Computed values

compound; symmetry; case; theory; remark; result; experiment
ordered In0.25Ga0.75Sb0.25As0.75; No. 6; -; r2SCAN meta-GGA; without LO-TO splitting; highest optical phonon frequency at Γ 256 1/cm; -
h-boron nitride; No. 194; -0.75% uniaxial strain along [1-100]; rVV10; without LO-TO splitting; highest optical phonon frequency at Γ 1347 1/cm; unstrained BN (hexagonal, AA' stacking, P63/mmc): highest zone-centre phonon = 1366 cm⁻¹ (Raman spectroscopy)
PdV5; No. 65; -1.5% uniaxial strain along [001]; HSE06 hybrid DFT; -; lowest optical-branch frequency at the BZ center (negative for an imaginary mode) 148.9 1/cm; -
As2BiGaIn2; No. 8; -; PET-OMAD-S (machine-learned potential); "metallic, and in good metals electrons carry most of the heat; the lattice part leaves out scattering by electrons, so may be too high"; "lowest optical-branch frequency at the BZ center (negative for an imaginary mode) 34.22 1/cm; Tr(κ_L)/3 at room temperature 3.880 W/m·K; mean phonon thermal conductivity κ_ph at room temperature, excluding phonon-isotope scattering 3.885 W/m·K"; -
half-Heusler titanium cobalt antimonide; -; -1% uniaxial strain along [110]; DFT-LDA; -; computed min. direct gap 1.708 eV; -
Ag2PbO2; C2/c; +2.4% biaxial strain in the (010) plane; PET-OMat-S (machine-learned potential); -; volume per atom 19 Å³/atom; unstrained Ag2PbO2 (C2/c): volume = 17.34 Å³/atom (diffraction)
BNbO4; No. 216; +2% biaxial strain in the (001) plane; r2SCAN meta-GGA; -; "calculated density 2.514 g/cm³; mean nearest-neighbour distance 1.528 angstrom; minimum first-shell distance around O 1.466 angstrom; maximum distance from O to its first-shell neighbors 1.466 angstrom; lattice strain perpendicular to the (001) planes -2.861 %"; unstrained BNbO4 (zircon type, I41/amd): density = 5.27 g/cm³ (X-ray density)
As2CuGa3Se2; No. 115; -; HSE06 hybrid DFT; without LO-TO splitting; highest optical phonon frequency at Γ 282 1/cm; -